{"compound": "fluorite calcium difluoride", "method": "PBEsol0", "calculated band-gap energy [eV]": 10.14, "measured": "band gap = 12.0 eV"}
{"compound": "ordered Mg0.5Zn0.5Te", "space_group": "R3m", "method": "DFT-LDA", "calculated band-gap energy [eV]": 1.16}
{"compound": "V-Ru compound V5Ru3", "space_group": "Cmmm", "method": "PET-OMat-S (machine-learned potential)", "B0 [GPa]": 229}
{"compound": "ordered Hf0.2Ti0.8S2", "space_group": "C2/m", "system": "under biaxial strain of +0.8% in the (001) plane", "method": "HSE06 hybrid DFT", "calculated band-gap energy [eV]": 0.84}
{"compound": "Ga7As5Sb2", "space_group": "I-4m2", "method": "DFT (PBEsol)", "calculated band-gap energy [eV]": 0.00}
{"compound": "CaSiP2O8", "space_group": "C2/m", "method": "DFT (PBEsol)", "G_VRH [GPa]": 70.15, "Hill-averaged Young's modulus [GPa]": 168.8, "VRH Poisson's ratio": 0.203, "polycrystalline P-wave velocity [km s⁻¹]": 7.613, "speed of sound (shear waves, polycrystal) [km s⁻¹]": 4.647}
{"compound": "GeB", "space_group": "Iba2", "method": "DFT (PBEsol)", "atomic volume [Å^3/atom]": 12.9}
{"compound": "Mn-Rh-Pt-Ga compound MnRhPtGa", "space_group": "F-43m", "system": "with the lattice vectors of MnRhPtAl", "method": "r2SCAN-L", "magnetic moment [μ_B/atom]": 1.19}